Computed values

Q: What does PBEsol give for La2BiTe (lanthanum bismuth telluride) (Cmme) (biaxial ε_∥ = -0.75%, (001) plane)?
A: The volume per atom is 33.7 Å^3/atom.

Q: What does PBEsol give for Zr4TiMoN6 (zirconium titanium molybdenum nitride) (Amm2)?
A: The volume per atom is 11.0 Å^3/atom.

Task: estimate the CHGNet 0.3.0 (machine-learned potential) result for the Sc-Rh-In compound ScRh4In3 (Pmmm) (uniaxial strain ∥ [010]: +3%).
Answer: volume per atom 17.2 Å^3/atom

Task: estimate the SOGGA11 result for Hf3NbCN2 (Imm2) (uniaxial strain ∥ [001]: -0.5%).
Answer: volume per atom 13.3 Å^3/atom

Task: estimate the PET-OMat-S (machine-learned potential) result for SnHg5SeTe5 (Pm).
Answer: volume per atom 31.2 Å^3/atom

Task: estimate the PET-OMat-S (machine-learned potential) result for HfVO4 (hafnium vanadium oxide) (C2/m).
Answer: volume per atom 13.4 Å^3/atom

Q: What does HSE06 give for MgCdGe (magnesium cadmium germanide) (F-43m) (uniaxial strain ∥ [111]: +2.25%)?
A: The volume per atom is 22.5 Å^3/atom.

Task: estimate the r2SCAN result for Ag2SnSe3 (silver tin selenide) (Cmc21) (biaxial ε_∥ = -1.5%, (001) plane).
Answer: volume per atom 27.5 Å^3/atom

Task: estimate the PET-MAD-S 1.6 (machine-learned potential) result for CdZn7S7Se (P3m1).
Answer: volume per atom 20.6 Å^3/atom

Task: estimate the PBEsol result for infinite-layer SrCuO2 (P4/mmm) (P = 8 GPa).
Answer: volume per atom 12.2 Å^3/atom

In experiments on unstrained In2O3 (R-3c), the volume is 12.61 Å³/atom (diffraction).
Q: What does MACE-MPA-0 (machine-learned potential) give for In2O3 (indium oxide) (C2/m) (biaxial ε_∥ = +3%, (001) plane)?
A: The volume per atom is 13.2 Å^3/atom.

Task: estimate the vdW-DF3-opt2 result for Na3VTe4 (sodium vanadium telluride) (I-43m).
Answer: volume per atom 29.9 Å^3/atom

Q: What does HSE06+D3 give for LuClAt2 (R3m)?
A: The volume per atom is 36.0 Å^3/atom.

Q: What does HSE06+D3 give for Ga8Se5S3 (P3m1) (at 0.5 GPa)?
A: The volume per atom is 23.4 Å^3/atom.

Q: What does r2SCAN-L give for MoPt3Si2 (molybdenum platinum silicide) (P4/mmm)?
A: The volume per atom is 14.7 Å^3/atom.

Q: What does r2SCAN give for Hf7Ga2O6 (C2/m)?
A: The volume per atom is 14.1 Å^3/atom.

Q: What does PBEsol give for Hf6NO (R-3)?
A: The volume per atom is 16.9 Å^3/atom.

Q: What does WC give for Ga2Al2NP3 (P3m1)?
A: The volume per atom is 18.0 Å^3/atom.

Task: estimate the PBEsol result for MgCdZnHgS4 (Pmm2).
Answer: volume per atom 22.9 Å^3/atom

Q: What does PBEsol give for the Zr-Mn-Zn-Hg compound ZrMnZn3Hg (R3m) (uniaxial strain ∥ [0001]: +2.4%)?
A: The volume per atom is 16.0 Å^3/atom.

In the lab, Ru (P63/mmc) shows a volume of 13.57 Å³/atom (diffraction).
Task: estimate the PBEsol result for Ru (Fm-3m).
Answer: volume per atom 13.4 Å^3/atom

Task: estimate the PBEsol+D3(BJ) result for the Sr-Ga compound SrGa2 (P6/mmm) (uniaxial strain ∥ [1-100]: +4.5%).
Answer: volume per atom 24.7 Å^3/atom

Task: estimate the LAK result for the Ir-Al compound Ir3Al (I4/mcm).
Answer: volume per atom 14.4 Å^3/atom

In experiments on Tl2MnSnTe4 (I-42m), the volume is 31.72 Å³/atom (175 K, diffraction).
Q: What does PBEsol give for Tl2MnSnTe4 (thallium manganese tin telluride) (I-42m)?
A: The volume per atom is 30.3 Å^3/atom.